DFT results

According to PET-OMat-S (machine-learned potential), Si2CGe (P3m1) has a volume of 15.8 Å³/atom. According to DFT-r2SCAN, ordered W0.375Mo0.625 (Cmm2, No. 35) (+3.6% uniaxial strain along [100]) has a volume of 16.1 Å³/atom. According to DFT-PBEsol, CoVB2 (I-4m2, No. 119) (at 7.5 GPa) has a change in volume of -2.345 %. At the DFT-r2SCAN level, Pb2FeTaO6 (lead ferrotantalate) (Fm-3m, No. 225) shows a largest spin moment on one atom of 3.964 μB. When Pb2FeTaO6 (alloy, R3m) is measured, the ordered moment is 3.08 μB (for Fe, 10 K, neutron powder diffraction). According to HSE03, La2S3 (Pnma) (+1.5% biaxial strain in the (001) plane) has a calculated band gap of 1.43 eV. In the lab, unstrained La2S3 (phase not stated) shows a band gap of 2.91 eV. According to DFT-PBEsol, Pb6SSe3Te2 (Pm, No. 6) (+1.5% uniaxial strain along [001]) has an energy relative to the unstrained cell of 0.932 meV/atom and a uniaxial stress, positive in tension of 0.692 GPa. According to MACE-MPA-0 (machine-learned potential), CoMnF4 (Cmm2, No. 35) (+0.8% uniaxial strain along [010]) has an energy relative to the unstrained cell of 0.333 meV/atom and a uniaxial stress, positive in tension of 1.009 GPa. At the r²SCAN+rVV10 level, In3PAs2 (Imm2) shows a mean electron effective mass of 0.03 m_e.